Simulation summary

compound, symmetry, case, method, remark, result, measured
cubic YB₆, Pm3̄m, -, GGA-PBEsol, without LO-TO splitting, highest Γ-point phonon frequency 1370 cm-1, -
rhombohedral Cd₄HgTe₅, R3m, -, GGA-PBE, doubtful: it includes the strain energy of another functional's geometry, formation energy from the elements -0.4 eV/atom, -
rhombohedral KLi₆BiO₆, R3̄m, -, MACE-MPA-0 (machine-learned potential), -, mean atomic volume 11 Å3/atom, "volume 10.65 Å³/atom (293 K, diffraction)"
monoclinic CuGaCl₄, P2/m, -, PBE+D3(BJ), -, mean atomic volume 21 Å3/atom, "CuGaCl4 (P-42c): volume 24.90 Å³/atom (288 K, diffraction)"
α-WO₃, P4/nmm, "-3% (001) biaxial strain, out-of-plane dimension fixed", GGA-PBE, doubtful, direction-averaged hole mass mh (harmonic mean) 1.508 m_0, -
ottemannite Sn₂S₃, Pnma, -, rev-vdW-DF2, -, unit-cell parameter a 8.864 Å; length of lattice vector b 3.813 Å; lattice parameter c 13.98 Å; theoretical density 4.688 g cm⁻³; mean nearest-neighbor separation 2.584 Å; smallest first-neighbour distance of sulfur 2.524 Å, "a = 8.878, b = 3.751, c = 14.02 Å (diffraction, on the paper's own axes), density 4.806 g/cm³ (ottemannite, calculated from X-ray cell)"
monoclinic Ta₃Ti₂C₅, C2/m, [010] axis strained uniaxially by -1.5%, MACE-MPA-0 (machine-learned potential), -, strain energy 5.150 meV atom⁻¹; axial stress under uniaxial loading (tensile positive) -10.43 GPa, -
anatase-type ZrO₂, -, -, SCAN, doubtful: it includes the strain energy of another functional's geometry, formation energy from the elements -3.8 eV/atom, ZrO2 (phase not stated): formation enthalpy -1100.6 kJ/mol (298 K)
cubic AlBiO₃, -, external pressure of 10 GPa, AM05, doubtful, direction-averaged hole mass mh (harmonic mean) 1.165 m_0, -
marcasite RuP₂, -, [100] axis strained uniaxially by +1%, TPSS, -, calculated Eg 0.4 eV, "unstrained RuP2 (Pnnm): optical gap 0.8 eV (single crystal, 298 K, contains 0.85 wt% Sn from flux, optical absorption edge)"
Na2ZnTe2, P21/c, -, LDA, -, me* 0.16 m_0, -
Al2InGa3N6, P31m, -, GGA-PBEsol, -, me* 0.20 m_0, -